At the BLYP level, monoclinic F6NaOs (space group C2, #5) shows a maximum spin magnetic moment on a single atom of 2.010 Bohr magnetons. At the HSEsol level, a (010)-oriented slab of Ba3Cu2O5 (slab thickness of about 8 Å, indexed in the ordered cell, Ba atoms nearest the surface replaced with Pb) shows a maximum spin magnetic moment on a single atom of 0.386 Bohr magnetons. At the HLE17 level, a neutral interstitial H atom in trigonal BaF6GaNa (space group P312, #149) (cell size N_atoms = 27) (remark: doubtful: differences from other cells or methods may come from unequal k-meshes, smearings or other settings) shows a maximum spin magnetic moment on a single atom of 0.441 Bohr magnetons. According to PBEsol+SOC, pyrochlore neodymium tin oxide (remark: doubtful) has a maximum spin magnetic moment on a single atom of 2.784 Bohr magnetons and a largest orbital moment magnitude on any atom of 1.852 Bohr magnetons. Experiment gives it an ordered moment of 1.708 μB (pyrochlore, powder, for Nd, 0.06 K, quoted from earlier experiment). At the optPBE-vdW level, trigonal ClEu2H3 (space group P-3m1, #164) shows a maximum spin magnetic moment on a single atom of 6.628 Bohr magnetons. According to PBEsol, a neutral Tl vacancy (4-fold site) in Tl2CuAsO4 (space group P21) (32-atom cell) has a maximum spin magnetic moment on a single atom of 0.177 Bohr magnetons. At the PBEsol+SOC level, monoclinic FeAsO4 (iron(III) arsenate) (space group C2, #5) shows a maximum spin magnetic moment on a single atom of 3.879 Bohr magnetons and a largest orbital moment magnitude on any atom of 0.015 Bohr magnetons. As measured, FeAsO4 (P21/c) has an ordered moment of 4.01 μB (for Fe, 4.2 K, time-of-flight neutron powder diffraction). At the r²SCAN level, Sb substituting for S (next to 3 In and 1 Mg) in MgMnIn4S8 (space group R3m) (1 in 16) (remark: not the ground state) shows a maximum spin magnetic moment on a single atom of 4.497 Bohr magnetons. According to HSE06, the (010) surface of Ta2VO6 (space group C2/m) (3.7 Å film) has a maximum spin magnetic moment on a single atom of 2.326 Bohr magnetons. According to HSEsol, pyrochlore Lu2O7Ru2 has a maximum spin magnetic moment on a single atom of 1.408 Bohr magnetons. At the MS-B86bl level, orthorhombic BiO3V (space group Pnma, #62) shows a maximum spin magnetic moment on a single atom of 1.858 Bohr magnetons. According to HSE12, a (100)-oriented tetragonal LaNiO4Sr surface (space group I4mm, #107) (t_film = 5.7 Å) has a maximum spin magnetic moment on a single atom of 1.473 Bohr magnetons. According to HSEsol, the (11-20) surface of Cs2NaFeH6 (space group P-3m1) (6.2 Å film) has a maximum spin magnetic moment on a single atom of 0.932 Bohr magnetons. According to r2SCAN+rVV10, orthorhombic CrLaS3 (space group Pnma, #62) has a maximum spin magnetic moment on a single atom of 2.880 Bohr magnetons. According to PBEsol+U, the (100) facet of orthorhombic U3O8 (uranium(V,VI) oxide) (space group Cmmm, #65) (t_film = 3.5 Å) has a maximum spin magnetic moment on a single atom of 0.847 Bohr magnetons. At the LDA level, tetragonal CrH5Rb2 (space group P4/mmm, #123) (remark: not the ground state) shows a maximum spin magnetic moment on a single atom of 3.183 Bohr magnetons.